Computed values

formula; space group; case; theory; remark; result; experiment
HgBa₂S₃; Pnma; -; r2SCAN+rVV10; -; theoretical energy band gap 1.78 eV; -
CaBi4O9; P2/c; -; HSE06 hybrid DFT; -; "theoretical minimum direct band gap 2.58 eV; D_calc 8.20 g/cm3; E_compound − E_competing phases 37 meV/atom"; -
spinel Al₂ZnSe₄; -; -; HSE06 hybrid DFT; -; "theoretical minimum direct band gap 2.58 eV; theoretical band gap in the presence of spin-orbit coupling 2.39 eV"; Al2ZnSe4 (I-4): band gap = 3.52 eV (at 13 K, by optical spectroscopy, on a single crystal)
ZnInAsTe; Pmn21; -; r2SCAN+rVV10; -; heat of formation -0.44 eV atom⁻¹; -
InPtLa; P6̄2m; -; r2SCAN meta-GGA; -; theoretical energy band gap 0.00 eV; band gap = 0 eV (a metal, no gap)
Nb₂Hf₂C₃; C2/m; -; r2SCAN meta-GGA; -; heat of formation -0.86 eV atom⁻¹; -
Ti₂O₉P₂; C2/m; -; DD-r2SCANH; -; theoretical energy band gap 5.22 eV; -
Ni₃Si; Pm3̄m; -; r2SCAN meta-GGA; -; "elastic shear modulus 117 GPa; Young's modulus 303 GPa"; Young's modulus = 139.3 GPa
NiAsSe; P2₁3; -; r2SCAN meta-GGA; -; heat of formation -0.32 eV atom⁻¹; -
Zn₃Ag₄; I4/mmm; -; r2SCAN meta-GGA; -; ρ_ph(300 K) along the best-conducting direction (r2SCAN, SOC-corrected where applicable) 4.70 μΩ·cm; -
V₂TiC; P4/nmm; start: r²SCAN; G0W0@r2SCAN; -; "G0W0 quasiparticle lifetime of electrons 2 eV above the Fermi level 5.7 fs; electron λ_inel (2 eV, G₀W₀) 1.3 nm; hot-hole lifetime at 2 eV (G0W0) 3.6 fs; inelastic mean free path (IMFP) of 2 eV holes from G₀W₀ 0.9 nm; electron λ_inel (5 eV, G₀W₀) 0.4 nm"; -
GaCo₃Gd₃; Cmcm; -; r2SCAN+DMFT at 600 K with a fixed double counting; -; change in resistivity ρ on lowering the assumed scattering rate from Γ to Γ/10 63 %; -
YbCa₂O₃; P3̄m1; temperature: 300; HSE06 hybrid DFT; -; "maximum directional lattice thermal conductivity κ_lat at T = 300 K (BTE with HSE06 force constants) 9.24 W/(m·K); average isotopically pure lattice thermal conductivity at 300 K (BTE, HSE06) 7.97 W/(m·K); relative weight of the four-phonon channel in the scattering of phonons that carry heat, from HSE06-based Boltzmann transport at 300 K 8.8 %; HSE06 BTE mean free path Λ_50 at 50% thermal conductivity accumulation at 300 K 13.5 nm; κ_L along a at 300 K (HSE06, BTE) 9.24 W/(m·K); lattice thermal conductivity along the b axis at 300 K from the Boltzmann transport equation with HSE06 9.24 W/(m·K)"; -
Ga₂MgTe₄; I4̄; -; HSE06 hybrid DFT; -; theoretical minimum direct band gap 2.43 eV; -
Pd; Fm-3m; -; r2SCAN meta-GGA; -; heat of formation 0.00 eV atom⁻¹; -
In₃SbTe₂; I4/mmm; spin-orbit: if heavy; derived from Eliashberg theory (on r2SCAN's linear response, with PBEsol's spin-orbit correction); -; μ₀H_c(0 K) 3 mT; -
zinc-blende BP; -; -; r2SCAN+rVV10; -; volume per atom 11.6 Å³/atom; volume = 11.68 Å³/atom (diffraction)
Ag2MgGeO4; I-4; (112) surface; r2SCAN meta-GGA; -; surface energy per unit area 0.89 J/m^2; -
PtY₃O; Cmcm; -; r2SCAN meta-GGA; "without scattering by electrons; metallic, and in good metals electrons carry most of the heat; the lattice part leaves out scattering by electrons, so may be too high"; "lattice thermal conductivity along the a axis at 300 K from the Boltzmann transport equation with r2SCAN 1.69 W/(m·K); phonon thermal conductivity along b at 300 K from r²SCAN Boltzmann transport calculations 0.96 W/(m·K); c-axis lattice thermal conductivity at 300 K from the Boltzmann transport equation with r2SCAN 1.49 W/(m·K); r2SCAN-BTE orientationally averaged lattice thermal conductivity at 300 K in the isotopically pure limit 1.38 W/(m·K); r2SCAN Boltzmann-transport lattice thermal conductivity κ_l along the best-conducting direction at 300 K 1.69 W/(m·K)"; -
Ni₃Ca₂O₈; C2/m; -; r2SCAN meta-GGA; -; "lattice thermal conductivity along the a axis at 300 K from the Boltzmann transport equation with r2SCAN 14.84 W/(m·K); phonon thermal conductivity along b at 300 K from r²SCAN Boltzmann transport calculations 20.66 W/(m·K); c-axis lattice thermal conductivity at 300 K from the Boltzmann transport equation with r2SCAN 23.01 W/(m·K); MFP below which phonons contribute 50% of κ_lat at 300 K (r²SCAN, BTE) 71.0 nm; r2SCAN-BTE orientationally averaged lattice thermal conductivity at 300 K in the isotopically pure limit 19.80 W/(m·K); r2SCAN BTE 4ph share of heat-carrying phonon scattering at T = 300 K 2.5 %"; -
Ba2MnS3; Pnma; -; r2SCAN+rVV10; -; "largest local moment 4.09 μB; μ_0M_s 0.00 T; ferromagnetic stabilization energy relative to the lowest competing magnetic order -50 meV per magnetic atom"; ordered moment = 3.38 μB (orthorhombic Pnma, single crystal, for Mn, 4 K, single-crystal neutron diffraction)
MoTa₄; I4/m; -; r2SCAN meta-GGA; -; volume per atom 17.5 Å³/atom; -
PdKP; P2₁/c; -; HSE06, intrinsic part, bands filled at 300 K; -; "σ_SH (HSE06) -7 ħ/e S/cm; HSE06 intrinsic SHC for a spin current polarized along its flow direction 48 ħ/e S/cm"; -
SrAs2O6; P-31m; -; Boltzmann equation in r2SCAN; -; "ratio of coherence conductivity κ_c to total lattice thermal conductivity κ_L at 300 K (BTE with the r2SCAN functional) 2.00 %; lattice thermal conductivity anisotropy κ_max/κ_min at 300 K (r2SCAN) 2.41; lowest directional κ_L at 300 K (r2SCAN) 6.77 W/(m·K); mean relative phonon linewidth at 300 K (r2SCAN) 1.0 %; orientation-averaged phonon thermal conductivity at 300 K from r²SCAN Boltzmann transport calculations 13.12 W/(m·K)"; -